Crystal & Space group & Case & expt. & Method & Remark & Result \\
\hline
PtZr3SSe7 & P3m1 & - & - & rVV10 & - & lowest q = 0 optical phonon frequency ν$_{opt}$ (minus sign if imaginary) 17.41 cm^-1 \\
NbPdGe & I4mm & - & - & SevenNet-l3i5 (machine-learned potential) & doubtful: it relaxed to a cell whose proportions differ from the given one's by over 8% & lowest q = 0 optical phonon frequency ν$_{opt}$ (minus sign if imaginary) 119.9 cm^-1 \\
CsHBrI & Pm & - & - & r2SCAN meta-GGA & - & lowest q = 0 optical phonon frequency ν$_{opt}$ (minus sign if imaginary) 27.06 cm^-1; average high-frequency dielectric constant 2.645; isotropically averaged refractive index n(λ → ∞) 1.626 \\
Ge$_2$SSe & I4$_1$/amd & - & - & PET-MAD-S 1.6 (machine-learned potential) & - & lowest q = 0 optical phonon frequency ν$_{opt}$ (minus sign if imaginary) -140.8 cm^-1 \\
rhombohedral perovskite LaAlO$_3$ & - & uniaxial strain ε = +1.2% along [1-100] & unstrained LaAlO3 (R-3c): thermal conductivity = 11.5 W/(m K) (295 K, dc heated bar), thermal conductivity = 0.32 W/(cm K) (single crystal, substrate at superconducting YBCO bolometer operating temperature) & r2SCAN meta-GGA & - & lowest q = 0 optical phonon frequency ν$_{opt}$ (minus sign if imaginary) 38.70 cm^-1; average lattice thermal conductivity at 300 K 10.06 W m⁻¹ K⁻¹; lattice thermal conductivity κ$_⊥$ (normal to c) at 300 K 9.624 W m⁻¹ K⁻¹; lattice thermal conductivity κ$_L$ along c at 300 K 10.93 W m⁻¹ K⁻¹; average κ$_L$ at 300 K (isotopically pure) 10.07 W m⁻¹ K⁻¹ \\
Ba$_2$O$_5$I & C2 & - & - & SevenNet-0 (machine-learned potential) & - & lowest q = 0 optical phonon frequency ν$_{opt}$ (minus sign if imaginary) 70.86 cm^-1 \\
PdNiCuAl & I-4m2 & - & - & MACE-MPA-0 (machine-learned potential) & - & lowest q = 0 optical phonon frequency ν$_{opt}$ (minus sign if imaginary) 125.7 cm^-1 \\
Pt$_4$Si$_3$Ge & Pm & uniaxial strain ε = -3% along [001] & - & PET-MAD-S 1.6 (machine-learned potential) & - & lowest q = 0 optical phonon frequency ν$_{opt}$ (minus sign if imaginary) -35.05 cm^-1 \\
GeBi$_4$Te$_7$ & P-3m1 & -3% equibiaxial strain in (0001), other strain components zero & - & rVV10 & - & lowest q = 0 optical phonon frequency ν$_{opt}$ (minus sign if imaginary) 19.91 cm^-1 \\
SnGe2SiS8 & P-4 & on the lattice of SnGe2SiSe8 & - & DFT (PBEsol) & - & lowest q = 0 optical phonon frequency ν$_{opt}$ (minus sign if imaginary) 44.32 cm^-1 \\
K$_5$InO$_2$S & P4/mmm & - & - & DFT (PBEsol) & - & lowest q = 0 optical phonon frequency ν$_{opt}$ (minus sign if imaginary) -140.5 cm^-1 \\
Mg$_2$NiZn & Fm-3m & - & - & optPBE-vdW & - & lowest q = 0 optical phonon frequency ν$_{opt}$ (minus sign if imaginary) 93.63 cm^-1 \\
BaRh$_2$GaAs & I4mm & under biaxial strain of -0.5% in the (100) plane & - & r2SCAN meta-GGA & - & lowest q = 0 optical phonon frequency ν$_{opt}$ (minus sign if imaginary) 90.02 cm^-1 \\
FrCs$_3$Br$_4$ & Cmmm & - & - & PET-MAD-S 1.6 (machine-learned potential) & - & lowest q = 0 optical phonon frequency ν$_{opt}$ (minus sign if imaginary) 18.19 cm^-1 \\
BeCdSi$_2$As$_4$ & I-4 & uniaxial strain ε = -1.5% along [001] & - & HSE06 hybrid DFT & - & lowest q = 0 optical phonon frequency ν$_{opt}$ (minus sign if imaginary) 78.68 cm^-1 \\
BaLaTe$_2$ & R-3m & +2% equibiaxial strain in (0001), other strain components zero & - & SevenNet-0 (machine-learned potential) & - & lowest q = 0 optical phonon frequency ν$_{opt}$ (minus sign if imaginary) 50.74 cm^-1 \\
Ti$_2$Si$_3$C$_5$ & R3m & - & - & DFT (PBEsol) & - & lowest q = 0 optical phonon frequency ν$_{opt}$ (minus sign if imaginary) 76.39 cm^-1; average high-frequency dielectric constant 11.75; average lattice thermal conductivity at 300 K 85.75 W m⁻¹ K⁻¹; lattice thermal conductivity κ$_⊥$ (normal to c) at 300 K 114.9 W m⁻¹ K⁻¹; average κ$_L$ at 300 K (isotopically pure) 94.83 W m⁻¹ K⁻¹; isotropically averaged refractive index n(λ → ∞) 3.428 \\
Ca$_6$ZrSe$_8$ & Fm-3m & under biaxial strain of -0.75% in the (001) plane & - & HSE06 hybrid DFT & - & lowest q = 0 optical phonon frequency ν$_{opt}$ (minus sign if imaginary) 75.50 cm^-1 \\
Na$_2$CuAs & Cmcm & uniaxial strain ε = -1% along [001] & - & r2SCAN meta-GGA & - & lowest q = 0 optical phonon frequency ν$_{opt}$ (minus sign if imaginary) 97.22 cm^-1 \\
SrSnPbTe₃ & Imm2 & - & - & DFT (PBEsol) & - & lowest q = 0 optical phonon frequency ν$_{opt}$ (minus sign if imaginary) 17.88 cm^-1 \\
CoPt$_3$Si$_8$ & Cmmm & - & - & PET-OMat-S (machine-learned potential) & - & lowest q = 0 optical phonon frequency ν$_{opt}$ (minus sign if imaginary) 52.58 cm^-1 \\
2H-MoTe$_2$ & - & - & thermal conductivity = 2.5 W/(m K) (single crystal, along c, 300 K, TDTR), thermal conductivity = 19 W/(m K) (single crystal, in the basal plane, 300 K, beam-offset TDTR) & r²SCAN+rVV10 & - & lowest q = 0 optical phonon frequency ν$_{opt}$ (minus sign if imaginary) 23.74 cm^-1; average lattice thermal conductivity at 300 K 18.66 W m⁻¹ K⁻¹; lattice thermal conductivity κ$_⊥$ (normal to c) at 300 K 26.86 W m⁻¹ K⁻¹; average κ$_L$ at 300 K (isotopically pure) 19.99 W m⁻¹ K⁻¹ \\
Ti$_3$Si & Pm-3n & lattice fixed to that of V$_3$Si & - & HSE06 hybrid DFT & - & lowest q = 0 optical phonon frequency ν$_{opt}$ (minus sign if imaginary) 213.6 cm^-1 \\
PtNi$_2$Ge$_4$ & R-3m & - & - & HSE06 hybrid DFT & - & lowest q = 0 optical phonon frequency ν$_{opt}$ (minus sign if imaginary) 64.46 cm^-1 \\